Formula, Space group, Case, Functional, Result, experiment
Zr₂V₃Al, R3̄m, -, SevenNet-0 (machine-learned potential), formation energy -0.10 eV atom⁻¹, -
zinc-blende HgSe, F-43m, -1% uniaxial strain along [111], r2SCAN, a-axis lattice constant 6.176 angstrom; theoretical density 7.882 g cm⁻³; average nearest-neighbour interatomic distance 2.674 angstrom; shortest Hg nearest-neighbour distance 2.674 angstrom; distance from Hg to its farthest first-shell neighbor 2.675 angstrom; average strain perpendicular to the loading direction 0.321 %, "unstrained HgSe (F-43m): a = 6.08 Å; unstrained HgSe (tiemannite, F-43m): density = 8.239 g/cm³ (calculated from X-ray cell)"
SrCaAg2, Amm2, -, PBEsol, incompressibility 35 GPa, -
Mg₂Cd₃S₃Se₂, R3m, -, HSE06, formation energy -1.07 eV atom⁻¹, -